Computed values

## CdHgAs4 (P2221), 2 + 2 superlattice
HSE03 results
calculated band gap: 0.00 eV

## hafnium disulphide, atomically thin sheet, two layers, parallel, S over Hf
PBE+D3(BJ) results
electron affinity: 5.26 eV

## cobalt(II) chloride, atomically thin sheet, two layers, parallel, Cl over Co
LDA+U results
net magnetic moment: 1.00 μB per atom

## PtK$_{2}$S$_{2}$ (Immm)
DFT (LDA) results
volume: 22.6 Å³ per atom
expt.: volume = 23.82 Å³/atom (diffraction)

## hexagonal close-packed osmium
PW91 results
density of states within about 0.4 eV of the Fermi level: 0.626 states/eV per atom

## InScO$_{3}$ (P3m1), 3 + 3 superlattice
DFT-PBE results
remark: doubtful: it includes the strain energy of another functional's geometry
formation energy: -2.40 eV per atom

## PtCoGeSi (P4mm)
DFT-PBE results
remark: doubtful
density of states within about 0.4 eV of the Fermi level: 0.527 states/eV per atom

## Sn$_{2}$Pb$_{2}$S$_{2}$TeSe (Pm), 2 + 2 superlattice
DFT-PBE results
mean distance from Se to its 6 nearest neighbours: 3.114 Å
mean distance from Te to its 6 nearest neighbours: 3.203 Å

## SnZrSe$_{2}$S$_{2}$ (Pm), 3 + 3 superlattice
PBE+D3(BJ) results
density of states within about 0.4 eV of the Fermi level: 0.192 states/eV per atom

## Nb$_{4}$CNO$_{2}$ (R$\bar{3}$m), 1 + 1 superlattice
MACE-MPA-0 (machine-learned potential) results
remark: doubtful: it relaxed to a cell whose proportions differ from the given one's by over 8%
elastic constant C11: 183.0 GPa
elastic constant C12: 154.6 GPa
elastic constant C13: 182.2 GPa
elastic constant C33: 310.6 GPa
elastic constant C44: -66.75 GPa

## In$_{4}$AsPSb$_{2}$ (P222$_{1}$), 2 + 2 superlattice
DFT-PBEsol results
formation energy: -0.10 eV per atom

## CdSnS$_{2}$ (R$\bar{3}$m)
PET-OMat-S (machine-learned potential) results
formation energy: -0.45 eV per atom

## anti-Ruddlesden–Popper Ca$_{4}$As$_{2}$O (I4/mmm)
DFT-PBEsol results
hole mass (harmonic mean over directions): 0.429 m_e

## bismuth(III) sulfide, atomically thin sheet, two layers, turned 180°, S over Bi
DFT (LDA) results
electron affinity: 5.61 eV

## strontium sulfite (P2$_{1}$/m)
revPBE+D3(BJ) results
mean electron effective mass: 1.03 electron masses

## AgLiF$_{2}$ (P6$_{3}$/mmc)
DFT-PBE results
remark: doubtful: it includes the strain energy of another functional's geometry
formation energy: -1.89 eV per atom

## chalcopyrite magnesium germanium arsenide
DFT-r2SCAN results
volume: 24.6 Å³ per atom

## Ta$_{2}$AsP (Imm2)
DFT-PBE results
density: 11.58 g/cm³
mean distance to the nearest neighbour: 2.561 Å
lattice constant a: 3.380 Å
lattice constant b: 3.421 Å
lattice constant c: 11.60 Å
mean distance from Ta to its 6 nearest neighbours: 2.587 Å

## NbYN$_{2}$S (P$\bar{6}$m2)
DFT-PBE results
remark: doubtful: it includes the strain energy of another functional's geometry
formation energy: -1.37 eV per atom

## AuLiB$_{2}$C$_{2}$ (P$\bar{3}$m1)
rVV10 results
density of states within about 0.4 eV of the Fermi level: 0.263 states/eV per atom

## vanadium disulfide, atomically thin sheet, two layers, parallel, S over S
DFT (LDA) results
calculated band gap: 0.00 eV

## MgNa$_{2}$GeO$_{4}$ (C2/m)
DFT-PBEsol results
calculated band gap: 2.79 eV

## NbTaN$_{2}$ (P$\bar{6}$m2)
WC results
remark: doubtful: it includes the strain energy of another functional's geometry
formation energy: -1.32 eV per atom

## AlGaAsP (Pm), 3 + 3 superlattice
DFT-PBEsol results
volume: 21.5 Å³ per atom